Calculated properties

MACE-MPA-0 (machine-learned potential) run on ZnSnO2 [P4mm] (remark: doubtful: it includes the strain energy of another functional's geometry) finished: ΔE_f = -1.24 eV per atom
PET-OMat-S (machine-learned potential) run on Mo2ZrHfN4 [Pmm2, No. 25], Pmm2 chemical order, 62% hetero-pairs finished: total energy with respect to the Pmm2 configuration with 46% unlike-atom pairs = -115.6 meV per atom
PW91 run on Sn2SiGeSe8, nanosheet finished: ionization potential (IP) = 5.80 eV
GFN1-xTB (tight binding) run on ordered W0.5Mo0.5Se2, nanosheet finished: average in-plane Young's modulus of the sheet = 90.07 N/m
SevenNet-l3i5 (machine-learned potential) run on Fe3Nb [Fm-3m, No. 225] (remark: without LO-TO splitting) finished: top zone-centre optical mode = 253 cm⁻¹
r2SCAN run on Ni3VCu4O8 [R-3m, No. 166] finished: net magnetization = 0.31 μB per atom
PBE+D3(BJ) run on SnGeS2Te2 [Pm, No. 6] finished: minimum first-shell distance around S = 2.395 angstrom, longest S bond length in the first coordination shell = 2.602 angstrom
LDA run on Pd5La [P6/mmm, No. 191] finished: volume = 17.5 Å³ per atom [experimental value: volume 17.97 Å³/atom (diffraction)]
PBE run on EuCO3 [R3m] finished: volume = 13.2 Å³ per atom
PBEsol run on GaHgRe2 [P4/mmm, No. 123] finished: density of states within about 0.2 eV of the Fermi energy = 0.902 states/eV per atom, avg. Fermi velocity v_F = 4.726 10⁵ m/s
PET-OMat-S (machine-learned potential) run on CoPtNi2Si4 [Pm] (remark: without LO-TO splitting) finished: top zone-centre optical mode = 436 cm⁻¹
r2SCAN run on Cs2AgTaS4 [Fddd] finished: volume = 33.3 Å³ per atom [experimental value: volume 32.40 Å³/atom (diffraction)]
PBE0 run on Pb3S2Te [Cmmm, No. 65] (remark: doubtful: it includes the strain energy of another functional's geometry) finished: energy difference ΔE with respect to the I4/mmm ordered configuration = 5.180 meV per atom
PBEsol run on Ni4Pd3 [R3m, No. 160], moments aligned ferromagnetically finished: volume = 12.4 Å³ per atom
PBEsol run on ordered GeS0.5Se0.5, nanosheet, under an in-plane biaxial strain of +1% finished: ionization potential (IP) = 4.54 eV
r2SCAN run on ordered Ti0.25Zr0.75O2 [I4/mmm, No. 139], at a pressure of 4 GPa finished: length of lattice vector a = 4.998 angstrom, c-axis length = 9.989 angstrom, mass per unit volume = 5.983 g cm⁻³, mean nearest-neighbour (NN) spacing = 2.134 angstrom, minimum first-shell distance around Ti = 2.118 angstrom, longest Ti bond length in the first coordination shell = 2.118 angstrom
PET-MAD-S 1.6 (machine-learned potential) run on LiAg2Al [Fm-3m] finished: bulk modulus B = 78 GPa
HSEsol run on BiCuAsCl [P3m1, No. 156] finished: calculated direct band gap = 1.457 eV
GFN1-xTB (tight binding) run on zinc-blende BP [F-43m], -2.4% biaxial strain in the (110) plane finished: calculated bandgap = 1.78 eV [experimental value: unstrained BP (F-43m): band gap 2.1 eV]
PBE run on TiZrBa2O6 [Pmm2, No. 25], under biaxial strain of -2% in the (001) plane finished: effective mass of electrons = 0.68 m_0
HSE06@PBE run on wurtzite zinc telluride [P6_3mc, No. 186] finished: calculated bandgap = 2.24 eV [experimental value: ZnTe (P63mc): band gap 2.3 eV (nanostructure, micro-photoluminescence of single nanowires at room temperature)]
PBE run on Tl5Mn2Ge5 [Cmcm, No. 63] finished: largest atomic spin magnetic moment = 2.190 μ_B
LDA run on Ga3PAsSb [P3m1, No. 156], under biaxial strain of -1.5% in the (0001) plane finished: energy difference ΔE with respect to the unstrained lattice = 5.262 meV per atom, direction-averaged in-plane stress σ_ip (positive for tension) = -2.480 GPa
PBE run on Zn5C2Te [P-62m, No. 189], -3% biaxial strain parallel to (0001), zero out-of-plane strain (remark: doubtful) finished: energy difference ΔE with respect to the unstrained lattice = 16.12 meV per atom
LDA run on Ti2LaKO6 [P4/mmm, No. 123], under biaxial strain of +1% in the (001) plane finished: length of lattice vector a = 3.858 angstrom, c-axis length = 7.825 angstrom, mass per unit volume = 5.274 g cm⁻³, mean nearest-neighbour (NN) spacing = 2.082 angstrom, minimum first-shell distance around La = 2.631 angstrom, longest La bond length in the first coordination shell = 2.751 angstrom
MACE-MPA-0 (machine-learned potential) run on Co6ScGe6 [P6/mmm, No. 191] finished: volume = 13.3 Å³ per atom
PET-OMat-S (machine-learned potential) run on ordered AlAs0.5Sb0.5 [P3m1, No. 156], under biaxial strain of -3% in the (0001) plane finished: energy difference ΔE with respect to the unstrained lattice = 19.68 meV per atom, direction-averaged in-plane stress σ_ip (positive for tension) = -4.028 GPa
PBEsol run on Bi2Mg2Ca [P-3m1, No. 164] finished: mass per unit volume = 5.711 g cm⁻³, mean nearest-neighbour (NN) spacing = 2.986 angstrom, length of lattice vector a = 4.732 angstrom, c-axis length = 7.598 angstrom, average of the 6 shortest interatomic distances from the Ca site = 3.274 angstrom [experimental value: density 5.8 g/cm³ (Al2CaSi2 type, direct density measurement), a = 4.733, c = 7.678 Å (CaAl2Si2 type, trigonal, 300 K, neutron powder diffraction)]
PBE run on Sc3AlN4 [P3m1], on the lattice of In3AlN4 finished: calculated bandgap = 2.87 eV
r2SCAN run on Pd2CoNiO4 [P2/m] finished: net magnetization = 0.15 μB per atom
PBE run on LiBS2 [R3m] finished: effective mass of electrons = 0.49 m_0
PET-OMat-S (machine-learned potential) run on MgCdGe2P4 [I-4], -1.2% biaxial strain in the (001) plane finished: volume = 22.6 Å³ per atom